With DFT (PBEsol), we obtain for a (100) film of LiFeAs (about 8 Å thick, with Cd for the outermost Li) an electron work function of 4.47 eV.
With DFT (PBEsol), we obtain for a (010)-oriented orthorhombic palladium monogermanide surface (7.2 Å slab) an electron work function of 4.59 eV.
Calculations on an ultrathin sheet of tantalum palladium sulfide (Ta2PdS6) with DFT (PBEsol) yield an electron work function of 5.53 eV.
Calculations on a (010)-oriented surface of Mo-Al compound Mo3Al [Immm] (4.4 Å slab) with r2SCAN+rVV10 yield an electron work function of 4.83 eV.
With vdW-DF-cx, we obtain for a (110)-oriented zinc-blende gallium bismuthide surface [F-43m] (6.7 Å slab) an electron work function of 4.08 eV.
Calculations on a (001)-oriented B20 BeAu surface (7.0 Å slab) with RPBE yield an electron work function of 4.14 eV.
Calculations on a (100)-oriented surface of sodium lead oxide (Na6PbO5) [I4mm] (3.9 Å slab) with DFT (PBE) yield an electron work function of 3.52 eV.
With r2SCAN meta-GGA, we obtain for the (001) surface of NiAl [Pmmn] (15.3 Å film) an electron work function of 3.92 eV. Experiment gives NiAl (Pm-3m) a work function of 4.8 eV (single crystal, (110) face).
Calculations on a (111)-oriented fcc cobalt surface (18.0 Å slab) with DFT (PBEsol) yield an electron work function of 5.19 eV. As measured, Co (fcc, Fm-3m) has a work function of 5 eV.
With rev-vdW-DF2, we obtain for a (010) slab of ruthenium ditelluride (thickness: approx. 13 Å) an electron work function of 4.79 eV.
Calculations on the (100) surface of HfTi2 [C2/m] (4.8 Å film) with BLYP yield an electron work function of 3.20 eV.
Calculations on a (100)-oriented PtCoGeSi surface [P21] (14.3 Å slab) with DFT (PBEsol) yield an electron work function of 4.74 eV.
With DFT-LDA, we obtain for an ultrathin sheet of CrCoS2Br2 [Pmm2] (2L) an electron work function of 5.81 eV.
With AM05, we obtain for a (10-10)-oriented Ti2CN surface [P-3m1] (10.4 Å slab) an electron work function of 2.87 eV.
Calculations on a (110)-oriented GeAlAsSe surface [P4/mmm] (8.2 Å slab) with rVV10 yield an electron work function of 4.19 eV.
Calculations on an ultrathin sheet of SbTaSe4 [Cm] (2L) with r2SCAN meta-GGA yield an electron work function of 5.53 eV.
Calculations on a (010)-oriented surface of Fe-Co-Ni compound Fe5CoNi2 [Cmm2] (3.8 Å slab) with vdW-DF-cx yield an electron work function of 4.68 eV.
Calculations on the (110) surface of fluorite-type PtAl2 [Fm-3m] (12.5 Å film) with r2SCAN meta-GGA yield an electron work function of 4.61 eV.
Calculations on a (100)-oriented surface of platinum palladium germanide (PtPdGe2) [Pmn21] (7.3 Å slab) with DFT (PBE) yield an electron work function of 4.48 eV.
With DFT (PBE), we obtain for an ultrathin sheet of niobium bismuth chloride (NbBiCl) [P3m1] (2L) (remark: doubtful) an electron work function of 3.74 eV.
With DFT (PBE), we obtain for a (001)-oriented rock-salt hafnium mononitride surface (11.3 Å slab) an electron work function of 2.31 eV. Measurements on HfN (Fm-3m) find a work function of 3.7 eV.
Calculations on an ultrathin sheet of tantalum molybdenum sulfide (TaMoS4) [Cm] (1L nanosheet) with PBE+D3(BJ) yield an electron work function of 5.95 eV.
With DFT (PBEsol), we obtain for a (11-20)-oriented GaTa2C MAX phase surface (7.7 Å slab) an electron work function of 3.95 eV.
With DFT (PBE), we obtain for the (001) surface of ullmannite-type PdSbS [P213] (9.4 Å film) an electron work function of 4.76 eV.